{"compound": "IrLa2Ca", "space_group": "R3m", "system": "external pressure of 4 GPa", "method": "HSE", "min. optical phonon freq. at Γ (imag. as negative) [cm^-1]": 66.72}
{"compound": "HgMg3O4", "space_group": "P-6m2", "method": "GGA-PBEsol", "bulk modulus [GPa]": 116}
{"compound": "RuNaF6", "space_group": "R-3", "method": "TASK", "highest spin moment of any atom [Bohr magnetons]": 2.275}
{"compound": "CsCl", "space_group": "P63/mmc", "method": "PET-OMAD-S (machine-learned potential)", "average volume per atom [A^3/atom]": 40.7, "experiment": "CsCl (Pm-3m): volume = 34.84 Å³/atom (diffraction)"}
{"compound": "silver thioaluminate", "space_group": "P-4m2", "system": "cell parameters taken from AgAlSe2", "method": "HSE", "calculated E_gap [eV]": 2.23, "experiment": "unstrained AgAlS2 (I-42d): band gap = 3.13 eV (single crystal, room-temperature gap)"}
{"compound": "InIrFeHf", "space_group": "F-43m", "system": "-2.4% biaxial strain parallel to (110)", "method": "PET-MAD-S 1.6 (machine-learned potential)", "average volume per atom [A^3/atom]": 15.4}
{"compound": "Ag3C3N3TeS2", "space_group": "Cm", "method": "PET-MAD-S 1.6 (machine-learned potential)", "transverse elastic wave velocity in the polycrystal [km s⁻¹]": 1.168, "Debye temperature (elastic) [K]": 134.9}
{"compound": "Hf6CuAg5", "space_group": "Cmm2", "method": "r2SCAN+rVV10", "DOS within ~0.4 eV of EF [states/eV per atom]": 0.481}
{"compound": "SnZr3H", "space_group": "Pm-3m", "method": "HSE", "min. optical phonon freq. at Γ (imag. as negative) [cm^-1]": 146.0}
{"compound": "TiZrSi2", "space_group": "Amm2", "method": "optB86b-vdW", "DOS within ~0.4 eV of EF [states/eV per atom]": 0.425}
{"compound": "Al3GaAs2Sb2", "space_group": "P3m1", "method": "HSE", "calculated E_gap [eV]": 0.41}
{"compound": "BiSbOS2", "space_group": "P4/nmm", "system": "-1.5% biaxial strain parallel to (001)", "method": "rVV10", "min. optical phonon freq. at Γ (imag. as negative) [cm^-1]": -122.6}